Calculated properties

ordered Sn₀.₅Ge₀.₅O₂ (space group Cmmm, orthorhombic) by GGA-PBEsol (remark: doubtful) -> mean electronic dielectric constant ε∞ 4.647, polarization-averaged long-wavelength refractive index 2.156
AlCu (space group P21/m), +1% biaxial strain in the (010) plane by GGA-PBEsol -> a-axis lattice constant 6.261 angstrom, b-axis lattice constant 2.681 angstrom, lattice constant c 6.829 angstrom, density 5.506 g/cm3, average nearest-neighbor distance ⟨dNN⟩ 2.518 angstrom, minimum first-shell coordination distance d_min of Al 2.507 angstrom; vs experimental value: unstrained AlCu (η, C2/m): density 5.31 g/cm³
wurtzite SiC, -1.5% uniaxial strain along [11-20] by EDIP (force field) (remark: without LO-TO splitting) -> maximum zone-center phonon frequency (no LO-TO splitting) 1102 cm-1; vs experimental value: unstrained SiC (3C (zinc blende), F-43m): highest zone-centre phonon 797.5 cm⁻¹ (292 K, FTIR reflectance)
rock-salt SnTe (space group Fm-3m) by GGA-PBEsol -> mean atomic volume 31.1 A^3/atom; vs experimental value: volume 31.11 Å³/atom (diffraction)